First-principles data

| Formula | Space group | System | Method | K_0 [GPa] | lab value |
|---|---|---|---|---|---|
| La2O2(CO3) | C2/c | - | r²SCAN | 117 | - |
| Sr8Cu3In4N5 | Immm | - | r²SCAN | 53 | - |
| HfRhCu2 | I4/mmm, No. 139 | - | r²SCAN | 180 | - |
| Bi2OS2 | P4/nmm, No. 129 | - | r²SCAN+D4 | 70 | - |
| CdGaSbTe | R3m, No. 160 | - | GGA-PBEsol | 45 | - |
| VMn3P4 | Pm, No. 6 | no spin | r²SCAN | 203 | - |
| delta′-NbN | - | - | r²SCAN | 334 | NbN (hexagonal epsilon-NbN, P63/mmc): bulk modulus = 373.3 GPa (ceramic, 300 K, ultrasonic interferometry) |
| fcc Pr | Fm-3m | - | r²SCAN | 32 | Pr (4-layer polytype, P63/mmc): bulk modulus = 28.8 GPa (CRC handbook value) |
| Bi2MgTiO6 | R3, No. 146 | - | r²SCAN | 99 | - |
| SmNiGa | Pnma | - | r²SCAN | 92 | - |
| Pr2Ni2In | P4/mbm, No. 127 | - | r²SCAN | 74 | - |
| MnCo4Ga3 | Fmm2, No. 42 | - | r²SCAN | 166 | - |
| LuRh7 | Fm-3m, No. 225 | - | r²SCAN | 234 | - |
| moncheite (PtTe2) | - | - | r²SCAN+rVV10 | 57 | - |
| WRu7 | Fm-3m | - | r²SCAN | 332 | - |
| cubic perovskite LaTiO3 | - | - | r²SCAN+rVV10 | 205 | - |
| Ca16Mg7TiBi16 | P1, No. 1 | - | r²SCAN+rVV10 | 33 | - |
| Zn3BeTe4 | P-43m | - | r²SCAN+rVV10 | 54 | - |
| CaPd5 | P6/mmm, No. 191 | - | r²SCAN | 129 | - |
| Pd5GeSb | P4/mmm, No. 123 | - | r²SCAN | 161 | - |
| ErNbSi | P4/nmm, No. 129 | - | r²SCAN | 113 | - |
| hexagonal Ge2Sb2Te5 | P-3m1, No. 164 | - | r²SCAN+rVV10 | 33 | bulk modulus = 44 GPa (trigonal, 298 K, Birch-Murnaghan fit, K' fixed at 4, high-pressure X-ray diffraction) |
| AgZn18W17N36 | P-6m2, No. 187 | - | r²SCAN | 271 | - |
| Hf3Al3N | Fd-3m, No. 227 | - | r²SCAN | 153 | - |